{"formula": "Fe7W", "sg": "Im-3m", "xc": "LDA", "net magnetization [μB per atom]": 1.67}
{"formula": "antiperovskite Mn3GaC", "case": "FM ordering", "xc": "BLYP", "net magnetization [μB per atom]": 0.77, "measured": "Mn3GaC (Pm-3m): saturation moment per atom 0.6622 μB (powder, in a saturating field, 4.2 K, high-field magnetisation)"}
{"formula": "Ba2CaCr2O7", "sg": "Cmcm", "xc": "r2SCAN", "net magnetization [μB per atom]": 0.33}
{"formula": "Ba3CoSi2O8", "sg": "P-3m1", "xc": "r2SCAN", "net magnetization [μB per atom]": 0.00}
{"formula": "tetragonal perovskite PbVO3", "case": "antiferromagnetic order between adjacent (110) planes", "xc": "r2SCAN", "net magnetization [μB per atom]": 0.00}
{"formula": "Mn6SnGeC2", "sg": "P4/mmm", "case": "+1% uniaxial strain along [001]", "xc": "PBE", "net magnetization [μB per atom]": 0.65, "measured": "unstrained MnSn0.166667Ge0.166667C0.333333 (alloy, Pm-3m): saturation moment per atom 0.144 μB (1.8 K, isothermal magnetization M(H))"}
{"formula": "CoAu3AgCd3", "sg": "P4mm", "case": "uniaxially strained by -1.6% along [001]", "xc": "PBEsol", "net magnetization [μB per atom]": 0.18}
{"formula": "ReSnS2Te2", "sg": "P-6m2", "xc": "rSCAN", "net magnetization [μB per atom]": 0.11}
{"formula": "Mn6InSnC2", "sg": "P4/mmm", "xc": "rSCAN", "net magnetization [μB per atom]": 1.67}
{"formula": "Fe3Co2Pd", "sg": "P4/mmm", "case": "constrained to the Fe3Co2Ni lattice", "xc": "PW91", "net magnetization [μB per atom]": 1.98}
{"formula": "Nd2CoO4", "sg": "I4/mmm", "xc": "PBE", "net magnetization [μB per atom]": 1.13}
{"formula": "B2 NiMn", "xc": "r2SCAN", "net magnetization [μB per atom]": 2.37}
{"formula": "Mo3CrN4", "sg": "C2/m", "case": "+1.5% uniaxial strain along [0001]", "xc": "AM05", "net magnetization [μB per atom]": 0.00}
{"formula": "MnSeO4", "sg": "Cmcm", "case": "spins ferromagnetic", "xc": "RPBE+U", "net magnetization [μB per atom]": 0.83}
{"formula": "Fe3ReO6", "sg": "P21/c", "xc": "PBE+U", "net magnetization [μB per atom]": 1.10}
{"formula": "MnFeCo3Pd3", "sg": "R-3m", "xc": "WC", "net magnetization [μB per atom]": 1.53}
{"formula": "inverse Heusler Mn2CoGe", "sg": "F-43m", "case": "+1% uniaxial strain along [001]", "xc": "SCAN", "remark": "doubtful", "net magnetization [μB per atom]": 0.75, "measured": "unstrained Mn2CoGe (F-43m): saturation moment per atom 0.7475 μB (polycrystal, 5 K, SQUID)"}
{"formula": "CsMnF3", "sg": "Pm-3m", "case": "constrained to the RbMnF3 lattice", "xc": "PBE+U", "net magnetization [μB per atom]": 0.00}
{"formula": "SmSbTe", "sg": "P4/nmm", "case": "+0.75% shear strain between [110] and [001]", "xc": "PBEsol", "net magnetization [μB per atom]": 1.78}
{"formula": "Co6GeSi", "sg": "P4/mmm", "xc": "LDA", "net magnetization [μB per atom]": 0.34}
{"formula": "FeCoPtNi5", "sg": "P4/mmm", "xc": "PBE", "net magnetization [μB per atom]": 1.02}
{"formula": "Fe2V4O13", "sg": "Fmmm", "xc": "r2SCAN", "net magnetization [μB per atom]": 0.53}
{"formula": "KNaNiF4", "sg": "Fmm2", "case": "+1% biaxial strain in the (110) plane", "xc": "r2SCAN", "net magnetization [μB per atom]": 0.00}
{"formula": "Mn2OSe", "sg": "R-3m", "case": "at a pressure of 15 GPa", "xc": "PBE", "net magnetization [μB per atom]": 1.85}
{"formula": "CoNiZnSn", "sg": "P4mm", "xc": "PBE", "net magnetization [μB per atom]": 0.19}
{"formula": "CoPdFe", "sg": "P-3m1", "xc": "LDA (VWN)", "net magnetization [μB per atom]": 1.54}
{"formula": "Co5Ag2Cu", "sg": "P3m1", "case": "-2.25% biaxial strain in the (0001) plane", "xc": "LDA", "net magnetization [μB per atom]": 0.96}
{"formula": "Ag2CrGeO5", "sg": "P4/nmm", "xc": "r2SCAN", "net magnetization [μB per atom]": 0.22}
{"formula": "La2Cr2GeO9", "sg": "C2/m", "xc": "r2SCAN", "net magnetization [μB per atom]": 0.29}
{"formula": "MnFeAl2", "sg": "P4/mmm", "case": "uniaxially strained by -0.5% along [100]", "xc": "optB86b-vdW", "net magnetization [μB per atom]": 0.61, "measured": "unstrained MnFeAl2 (alloy, Pm-3m): saturation moment per atom 0.44 μB (2 K, SQUID)"}
{"formula": "VSnSe4", "sg": "P3m1", "case": "constrained to the VSnS4 lattice", "xc": "LDA", "net magnetization [μB per atom]": 0.14}
{"formula": "Ba2CaOsO6", "sg": "Fm-3m", "case": "-0.5% biaxial strain in the (111) plane", "xc": "WC", "remark": "not the ground state", "net magnetization [μB per atom]": 0.15}